crystal, symmetry, system, theory, remark, result, observed
PbZrSn₂O₆, P4mm, at a pressure of 7.5 GPa, HSE06 hybrid DFT, -, unit-cell parameter a 4.048 Å; lattice parameter c 8.188 Å; crystallographic density Dx 7.821 g/cm³; average nearest-neighbor distance ⟨dNN⟩ 2.100 Å; minimum first-shell coordination distance d_min of Zr 1.977 Å; first-shell Zr bond distance (max.) 2.159 Å, -
PdPt₄MgSb, P4/mmm, -, TM, -, cell volume per atom 16.6 Å³/atom, -
lanthanum carbide, Fm3̄m, cell parameters taken from LaN₂, r2SCAN meta-GGA, -, calculated band gap Eg 0.00 eV, "unstrained LaC2 (I4/mmm): band gap 0 eV (a metal, no gap)"
CoNi3Au2Sn8, Pm, -, r2SCAN meta-GGA, -, crystallographic density Dx 9.567 g/cm³; average nearest-neighbor distance ⟨dNN⟩ 2.622 Å; unit-cell parameter a 7.308 Å; b lattice parameter 4.215 Å; lattice parameter c 9.219 Å; β (conventional cell) 105.2 °, -
Al₂PtMo₄Nb, Pm, -, r2SCAN meta-GGA, -, unit-cell parameter a 4.896 Å; b lattice parameter 4.932 Å; lattice parameter c 5.141 Å; crystallographic density Dx 9.708 g/cm³; average nearest-neighbor distance ⟨dNN⟩ 2.543 Å; β (conventional cell) 90.11 °, -
AlAgPtRh, F4̄3m, -, PET-OMat-S (machine-learned potential), without LO-TO splitting, highest Γ-point phonon frequency 200 cm⁻¹, -
Al₂Mg₆Sr, P4/mmm, (001)-plane biaxial strain: +0.75%, PET-OMAD-S (machine-learned potential), -, cell volume per atom 24.0 Å³/atom, -
Cu₃CeB₂, P6/mmm, -, SOGGA, -, calculated band gap Eg 0.00 eV, -